Calculated properties

[DFT (PBEsol)] NiTiSi (P-62m): volume = 12.9 Å³/atom; vs observed: NiTiSi (Pnma): volume 13.19 Å³/atom (diffraction)
[r2SCAN+SOC] face-centered cubic platinum (0 0 1) surface, thickness t = 9.9 Å: work function = 5.67 eV; vs observed: Pt (fcc (A1), Fm-3m): work function 5.3 eV (thermionic)
[DFT (PBEsol)] KFe2As2 (I4/mmm), (101) surface, 7.1 Å film: net magnetic moment = 0.63 μB/atom
[DFT (PBE)] AgCo (11-20) surface (P-6m2), thickness t = 4.0 Å: net magnetic moment = 0.92 μB/atom
[DFT (PBEsol)] CdPbSSe (11-20) surface (R3m), thickness t = 6.3 Å: electron affinity = 3.80 eV
[DFT (PBEsol)] MgCaLi4Si2 (11-20) surface (R3m), thickness t = 9.0 Å: surface energy = 0.76 J/m2
[r2SCAN meta-GGA] HfIn2MgO6 (P-3m1): calculated widest gap near the Fermi level = 1.937 eV, calculated gap between filled and empty levels = 1.937 eV
[DFT (PBE)] AlGa3N3P (P3m1): density of states within about 0.4 eV of the Fermi level = 0.062 states/eV per atom
[DFT (PBE)] AlBiO3 (C2/m): volume = 13.0 Å³/atom
[DFT (PBEsol)] ferric oxide (0001) surface (R-3c), thickness t = 6.6 Å (remark: doubtful): mean distance to the nearest neighbour = 1.847 Å, shortest distance between two atoms = 1.813 Å
[PET-OMAD-S (machine-learned potential)] AuGaPAs (R3m), (11-20) surface, 7.8 Å film: surface energy = 0.53 J/m2
[rSCAN] SnHfGe2Si2N8 (P1), neutral Ge monovacancy (site 1 of 2), supercell size: 28 atoms, reference: pure elements (remark: doubtful: it includes the strain energy of another functional's geometry): formation energy = 6.54 eV
[PBEsol+D3] Al2GaN3 (Cmc2_1), neutral Ga-on-N antisite (next to 1 Al and 3 Ga), supercell of 24 atoms (remark: doubtful: the moment doesn't fit the electron count, so bands are partly filled on this k-mesh): calculated widest gap near the Fermi level = 1.348 eV, calculated gap between filled and empty levels = 0.000 eV; vs observed: Al2GaN3 (alloy, P63mc): band gap 4.87 eV (film, optical transmittance and reflectance)
[DFT (PBEsol)] antifluorite dicalcium germanide, neutral Ge monovacancy, supercell of 48 atoms (remark: doubtful: the moment doesn't fit the electron count, so bands are partly filled on this k-mesh): net spin moment of the cell = 1.236 μB, largest spin moment on one atom = 0.013 μB
[r2SCAN meta-GGA] calcium fluoride, slab model of the (111) surface, ~13 Å thick, outermost F replaced by Br: electron affinity = 3.19 eV
[HSE06 hybrid DFT] MoAsF (R3m), two-dimensional (2D) nanosheet, 1L: calculated band gap = 1.94 eV
[AM05] dhcp La (P63/mmc), (0001) surface, 21.2 Å film: surface energy = 0.86 J/m2
[vdW-DF] Na3LiS4 (P-6m2), (11-20) surface, 4.3 Å film: ionization energy = 3.77 eV
[DFT-LDA] 3R-molybdenum ditelluride, two-dimensional (2D) nanosheet, 2 monolayers (remark: doubtful): electron affinity = 3.33 eV; vs observed: MoTe2 (P63/mmc): electron affinity 4.14 eV (film, 5.6 nm, UPS valence edge combined with the Tauc gap)
[DFT (PBE)] rocksalt titanium nitride (0 0 1) surface, thickness t = 10.6 Å: mean distance to the nearest neighbour = 2.079 Å, distance between the film's outermost nuclei = 8.620 Å, shortest distance between two atoms = 2.009 Å
[DFT (PBEsol)] rutile-type zirconia (1 0 0) surface (P4_2/mnm), thickness t = 9.7 Å: electron affinity = 3.61 eV; vs observed: ZrO2 (phase not stated): electron affinity 2.5 eV
[PBE0@PBE] rocksalt sodium chloride (0 0 1) surface, thickness t = 11.2 Å: calculated band gap = 7.13 eV; vs observed: bulk NaCl (rock-salt, Fm-3m): band gap 8.5 eV (approximate)
[vdW-DF-cx] Fe2CdBa3O6 (C2/m): largest spin moment on one atom = 2.897 μB
[HSE06 hybrid DFT] rhombohedral antimony selenide, two-dimensional (2D) nanosheet, 1L: calculated smallest direct gap = 1.225 eV; vs observed: bulk Sb2Se3 (phase not stated): smallest direct gap 1.17 eV (polycrystal, stoichiometric)